Task: estimate the r²SCAN, with a whole hole result for A-site-ordered perovskite SrCu3Fe4O12 (element: O, hole: whole).
Answer: cross-section σ at the first oxygen K-edge NEXAFS peak with a full 1s hole 0.684 Mb

Q: What does r2SCAN meta-GGA give for interstitial beryllium in tetragonal magnesium ruthenium oxide (MgRu2O6) (P42/mnm) (remark: may include the filling of a band)?
A: The Be binding energy (one added atom) is 4.34 eV.

Task: estimate the r²SCAN+rVV10 result for a (1 0 3)-oriented surface of orthorhombic hafnium titanium nitride (HfTi2N2) (Immm).
Answer: WF 3.32 eV

Q: What does r2SCAN meta-GGA give for hexagonal V5Ge3C (P63/mcm)?
A: The atomic volume is 12.7 Å3/atom.

Task: estimate the BEEF-vdW, on RPBE's structures result for a (1 1 0)-oriented surface of tetragonal Fe-Co compound Fe2Co3 (I4/mmm).
Answer: O adsorption energy (BEEF-vdW) -0.55 eV

Q: What does HSE06 hybrid DFT give for orthorhombic YInO3?
A: The calculated E_gap is 4.28 eV.
In the lab, YInO3 (P63cm) shows a band gap of 3.8 eV (powder, diffuse reflectance edge).

Q: What does r2SCAN meta-GGA give for a (1 0 1)-oriented surface of tetragonal Ba-Zn-In compound BaZnIn3 (I4mm)?
A: The surface energy σ is 0.73 J m-2.

Q: What does r²SCAN+D4 give for WTe2 (Pmn21)?
A: The calculated E_gap is 0.00 eV.
In experiments on WTe2 (1T' monolayer, Pmn21), the band gap is 0.06 eV (monolayer, film, doped, ARPES).

Q: What does r²SCAN+U give for Zn16TiW7O32 (C2)?
A: The calculated E_gap is 0.00 eV.

Task: estimate the r²SCAN+rVV10 result for the (102) surface of ZnAl2Se4 (I-4).
Answer: surface energy σ 0.75 J m-2

Task: estimate the r2SCAN meta-GGA result for orthorhombic C6H8N4 (Pna21).
Answer: mass density 1.46 g/cc, energy above the lowest-energy combination of other phases 160 meV/atom and cohesive energy (E_coh) 4.69 eV/atom

Task: estimate the r2SCAN meta-GGA result for a (1 1 0)-oriented surface of tetragonal barium lead phosphide (BaPbP) (P4/nmm).
Answer: surface energy σ 0.34 J m-2

Task: estimate the r²SCAN+rVV10 result for cubic perovskite BaSnO3.
Answer: atomic volume 14.0 Å3/atom
Measurements on BaSnO3 (Pm-3m) find a volume of 13.87 Å³/atom (diffraction).

Q: What does HSEsol give for BaW2O6 (C2/m)?
A: The total magnetic moment per atom is 0.00 μB per atom.

Task: estimate the r2SCAN meta-GGA result for monoclinic barium platinum zinc arsenide (Ba3Pt2Zn2As4) (C2/m).
Answer: bulk elastic modulus 50 GPa

Task: estimate the r2SCAN meta-GGA result for hexagonal titanium vanadium silicide (Ti3V2Si3) (P63/mcm).
Answer: mean E_vac for a set of vacancies 2.83 eV